First-principles data

Task: estimate the r2SCAN result for A15 SnNb₃ (-2% biaxial strain in the (110) plane).
Answer: calculated band gap 0.00 eV
As measured, unstrained SnNb3 (A15, Pm-3n) has a band gap of 0 eV (a metal, no gap).

Q: What does HSE06 give for Mn₂Pt₃Fe₂ (space group C2/m) (remark: not the ground state)?
A: The calculated band gap is 0.00 eV.

Task: estimate the evGW0@PBEsol result for AsCl₃ (space group R-3).
Answer: calculated band gap 6.81 eV

Task: estimate the HSE03 result for NbAs (space group I4₁md) (+2.25% shear strain between [100] and [001]).
Answer: calculated band gap 0.00 eV
As measured, unstrained NbAs (I41md) has a band gap of 0 eV (metallic, no gap).

Q: What does HSE06+D3(BJ) give for HfZrS₃Se (space group Cm)?
A: The calculated band gap is 1.33 eV.

Q: What does SOGGA give for PtHfSr₂O₆ (space group C2/m)?
A: The calculated band gap is 1.74 eV.

Q: What does rVV10 give for ZrICl (space group P1) (Cm order)?
A: The calculated band gap is 0.33 eV.

Q: What does BEEF-vdW give for Ta₂Ba₃NaO₉ (space group P-3m1)?
A: The calculated band gap is 0.00 eV.

Task: estimate the LDA result for ZnP₂ (space group Pna2₁).
Answer: calculated band gap 1.41 eV
Experimentally, ZnP2 (P41212) has a band gap of 2.14 eV (300 K, indirect absorption edge).

Q: What does PBEsol give for B11 TiAg (space group P4/nmm) (+1.6% uniaxial strain along [110])?
A: The calculated band gap is 0.00 eV.

Task: estimate the r2SCAN result for MoWCo4Ni2 (space group Cmmm).
Answer: calculated band gap 0.00 eV

Q: What does SCAN give for MnAgF₃ (space group Pm-3m) (on the lattice of AgZnF3)?
A: The calculated band gap is 0.00 eV.

Task: estimate the WC result for Ag₅SbO₄S (space group P4/nmm).
Answer: calculated band gap 0.00 eV

Task: estimate the LAK result for Al₄NiCoAg₂ (space group P4mm) (on the lattice of Ru2CoNiAl4).
Answer: calculated band gap 0.00 eV

Task: estimate the GW (G0W0 from r²SCAN) result for HfO₂ (space group Pbcn) (+0.75% uniaxial strain along [001]).
Answer: calculated band gap 6.73 eV
When unstrained HfO2 (monoclinic, P21/c) is measured, the band gap is 5.8 eV.

Task: estimate the HSE06 result for Pt₃Rh (space group Pm-3m) (+2.4% biaxial strain in the (001) plane).
Answer: calculated band gap 0.00 eV